According to GGA-PBEsol, MnSe (P63/mmc) (remark: not the ground state) has a cell volume per atom of 17.6 Å3/atom. In experiments on MnSe (P63mc), the volume is 24.70 Å³/atom (diffraction). At the GGA-PBE level, ordered Hf0.5Zr0.5O2 (Pc, No. 7) shows a cell volume per atom of 11.4 Å3/atom. According to PET-OMat-S (machine-learned potential), In4NPAs2 (R3m, No. 160) has a cell volume per atom of 25.2 Å3/atom. According to PET-OMAD-S (machine-learned potential), ordered HgSe0.2Te0.8 (I4/mmm, No. 139) has a cell volume per atom of 26.3 Å3/atom. According to GGA-PBEsol, PtRuGeSi (Pmc21, No. 26) has a cell volume per atom of 14.6 Å3/atom. According to PET-OMat-S (machine-learned potential), La6AlSn (P4/mmm) has a cell volume per atom of 31.5 Å3/atom. According to GGA-PBE, SnWO5 (I4mm, No. 107) has a cell volume per atom of 19.1 Å3/atom. According to MACE-MPA-0 (machine-learned potential), InAlPAs (Pm, No. 6) has a cell volume per atom of 24.8 Å3/atom. At the GGA-PBE level, ordered Si0.5Sn0.5 (P3m1, No. 156) shows a cell volume per atom of 27.7 Å3/atom. At the GGA-PBEsol level, cubic SrVO3 (Pm-3m) (+1.2% biaxial strain in the (110) plane) shows a cell volume per atom of 11.3 Å3/atom. Measurements on unstrained SrVO3 (Pm-3m) find a volume of 11.32 Å³/atom (diffraction). According to PBE+D3(BJ), Ga3AlB2P6 (P-6m2, No. 187) has a cell volume per atom of 17.8 Å3/atom. According to r2SCAN+rVV10, CuI (P4/nmm) has a cell volume per atom of 26.2 Å3/atom. Measurements on CuI (F-43m) find a volume of 29.08 Å³/atom (diffraction).